| Crystal | Space group | System | Functional | Remark | Result | measured |
|---|---|---|---|---|---|---|
| rhombohedral MgZnNI | R3m, rhombohedral | under an applied pressure of 4 GPa | PBE+D3 | - | calculated band gap 0.0 eV | - |
| hexagonal MnHg3OF6 | P63mc, hexagonal | - | PBE+U | - | volume 15 A^3/atom | - |
| Nb2Ru4CuAl3 | Amm2 | +1.6% biaxial strain in the (010) plane | DFT (PBE) | - | density of states within about 0.2 eV of the Fermi energy 0.518 states/eV per atom | - |
| orthorhombic CuInCl4 | Cmmm, orthorhombic | under an applied pressure of 6 GPa | CHGNet 0.3.0 (machine-learned potential) | - | volume 21 A^3/atom | - |
| Ba2ZrPbO6 | I4/m | +0.8% biaxial strain in the (001) plane | DFT (PBEsol) | - | static dielectric constant κ 35 | - |
| Si2N2O | Cmc21 | -1% uniaxial strain along [001] | MS2 | - | harmonic mean of the directional hole effective masses 2.398 mₑ | - |
| rhombohedral RbLuSe2 | R-3m, rhombohedral | -3% uniaxial deformation along [0001] | WC | - | calculated lowest direct bandgap 2.603 eV | - |
| TiCo6Ge6 | P6/mmm | - | DFT (PBEsol) | - | density of states within about 0.4 eV of the Fermi energy 0.792 states/eV per atom | - |
| SnO | Pmn21 | +0.75% shear strain between [001] and [100] | PBE+D3(BJ) | - | static dielectric constant κ 15 | unstrained SnO (tP4, P4/nmm): static permittivity = 9.72 |
| tetragonal In2GaSbAs4 | I-4, tetragonal | - | DFT (PBEsol) | - | calculated band gap 0.0 eV | - |
| orthorhombic WMoIr2O8 | Pmmm, orthorhombic | - | DFT (PBEsol) | doubtful: it includes the strain energy of another functional's geometry | formation enthalpy -1.4 eV atom⁻¹ | - |
| corundum V2O3 | - | - | DFT (PBEsol) | - | lattice parameter a 4.781 angstrom; c lattice constant 14.24 angstrom; crystal density 5.296 g cm⁻³; ⟨dNN⟩ 1.949 angstrom; distance from vanadium to the closest atom in its first coordination shell 1.949 angstrom; maximum first-shell bond length around vanadium 2.015 angstrom | a = 4.954 Å (corundum, X-ray diffraction), density = 4.843 g/cm³ (295.2 K) |
| T2-V5B2Si | - | +2% isotropic strain within the (001) plane | AM05 | - | density of states within about 0.4 eV of the Fermi energy 0.496 states/eV per atom; E(ε) − E(0) 14.24 meV atom⁻¹; half-trace of the in-plane stress tensor (compression negative) 10.19 GPa | - |
| Mg2LaSbO6 | R-3 | - | DFT (PBEsol) | without LO-TO splitting | maximum zone-center phonon frequency (no LO-TO splitting) 693 cm-1 | - |
| tetragonal Ca2SbF | P4/mmm, tetragonal | - | DFT (PBEsol) | - | bulk modulus K 49 GPa | - |
| orthorhombic CuAuBrI | Pmm2, orthorhombic | under an applied pressure of 6 GPa | DFT (PBEsol) | - | volume 25 A^3/atom | - |
| rhombohedral Na2TaNbO6 | R3, rhombohedral | - | HSE06 hybrid DFT | - | calculated lowest direct bandgap 4.088 eV | - |
| AgO | P42/mmc | - | PET-OMat-S (machine-learned potential) | - | volume 15 A^3/atom | AgO (C2/c): volume = 13.33 Å³/atom (diffraction) |
| TaTiCo6 | P4/mmm | - | DFT (PBE) | - | formation enthalpy -0.2 eV atom⁻¹ | - |
| Na6Cl5I | Cmmm | +1.5% biaxial strain in the (001) plane, other dimensions held | DFT (PBEsol) | doubtful | harmonic mean of the directional hole effective masses 1.311 mₑ | - |
| rhombohedral VCoNiSi3 | R3m, rhombohedral | +1.2% uniaxial deformation along [0001] | DFT (PBEsol) | - | volume 13 A^3/atom | - |
| LiOsO3 | R-3c | +0.75% biaxial strain in the (0001) plane | PET-OMAD-S (machine-learned potential) | - | volume 10 A^3/atom | - |
| TlAlPAs | Pmn21 | - | DFT (PBEsol) | - | formation enthalpy -0.1 eV atom⁻¹ | - |
| anatase-type ZrO2 | I41/amd, tetragonal | +1.5% isotropic strain within the (001) plane | DFT (PBE) | - | volume 15 A^3/atom | unstrained ZrO2 (P21/c): volume = 11.72 Å³/atom (diffraction) |